DFT results

Crystal, Space group, System, experimental value, Theory, Remark, Result
orthorhombic Ta3O8, #51, +1.5% [010] uniaxial strain, unstrained Ta3O8 (Pmma): volume = 13.02 Å³/atom (diffraction), GGA-PBEsol, -, V/N 13.6 Å3/atom
Cs4Ca2Cl4IBr3, Amm2, +0.5% uniaxial strain along [010], -, r²SCAN, doubtful, harmonic mean of the directional hole effective masses 1.840 m_0
tetragonal Hf2ZrSnO8, #121, -, -, GGA-PBEsol, -, static ε_r 84.5
monoclinic ordered ZnSe0.2Te0.8, #8, +3% [001] uniaxial strain, -, r²SCAN, -, "harmonic mean of the directional hole effective masses 0.243 m_0; E(ε) − E(0) 6.360 meV/atom; σ (uniaxial, tension positive) 2.563 GPa"
orthorhombic ordered SrSe0.25Te0.75, #65, +2.4% [100] uniaxial strain, -, r²SCAN, -, "harmonic mean of the directional hole effective masses 0.421 m_0; E(ε) − E(0) 3.166 meV/atom; σ (uniaxial, tension positive) 1.214 GPa"
trigonal Fe3CoPdMn, #156, 10 GPa, -, HSE, -, calculated band gap E_g 0.00 eV
Ag, Fm-3m, -1.5% biaxial strain in the (111) plane, -, GGA-PBEsol, "doubtful: the k-mesh, or the interpolation on it, may be too coarse", E(ε) − E(0) 5.009 meV/atom; half-trace of the in-plane stress tensor (compression negative) -3.575 GPa
orthorhombic Co5Al7, #38, sheared by +3% between the [100] and [010] axes, -, HSE, "doubtful: the cells may be in different spin or electronic states, so their differences needn't come from the stated change", density of states within about 0.4 eV of the Fermi energy 0.282 states/eV per atom; spin polarization near the Fermi level -19.17 %; max. atomic spin moment m_s 1.567 Bohr magnetons
rhombohedral KPF6, #148, sheared by +1.8% between the [0001] and [11-20] axes, -, r²SCAN, -, average electron effective mass 0.61 m_0
tetragonal Au2CuIn, #139, -, -, r²SCAN, -, V/N 17.0 Å3/atom
monoclinic Hg2GaAlCl4, #8, -, -, DD-r2SCANH, -, calculated band gap E_g 1.62 eV
orthorhombic ordered Si0.5Ge0.375Sn0.125, #25, (010) plane strained biaxially by +1.5%, -, B3LYP, -, calculated min. direct gap 1.724 eV
rhombohedral HfZr3TiO10, #160, -, -, GGA-PBEsol, -, average electron effective mass 2.79 m_0
tetragonal Ir2Ni2GeSi, #99, -, -, MACE-MPA-0 (machine-learned potential), -, formation energy -0.34 eV atom⁻¹
tetragonal InSe, #139, "biaxially strained by +1% in the (001) plane, cell otherwise fixed", -, r²SCAN, -, ⟨d_NN⟩ 2.644 Å; distance from selenium to the closest atom in its first coordination shell 2.644 Å; first-shell Se bond distance (max.) 3.385 Å
triclinic C10H9N3, #2, 1 GPa, "C10H9N3 (P-1) at ambient pressure: volume = 10.40 Å³/atom (200 K, diffraction)", r2SCAN+D3(BJ), -, V/N 9.0 Å3/atom
hexagonal ordered Ba0.5Ca0.5Si2, #191, -, -, GGA-PBEsol, -, formation energy -0.39 eV atom⁻¹
tetragonal Gd2WO6, #121, -, -, HSE, -, max. atomic spin moment m_s 6.846 Bohr magnetons
trigonal Lu2O2S, #164, -, -, r2SCAN+D4, -, formation energy -3.55 eV atom⁻¹
rhombohedral SbTiO3, #160, -, -, GGA-PBEsol, -, density of states within about 0.2 eV of the Fermi energy 0.598 states/eV per atom; spin polarization near the Fermi level 69.18 %; max. atomic spin moment m_s 0.676 Bohr magnetons
Ba2PbBr3I3, P-62m, -, -, r²SCAN, -, V/N 35.9 Å3/atom
tetragonal ordered InAs0.2Sb0.8, #82, -, -, GGA-PBEsol, -, frequency of the lowest Γ-point optical mode (negative values denote imaginary frequencies) 47.02 cm⁻¹
monoclinic CH7N7O4, #7, (001) plane strained biaxially by +1.2%, -, HSE06+D3(BJ), doubtful, average electron effective mass 6.45 m_0
hexagonal La6CoSn2, #189, -, -, DFT-LDA, -, calculated band gap E_g 0.00 eV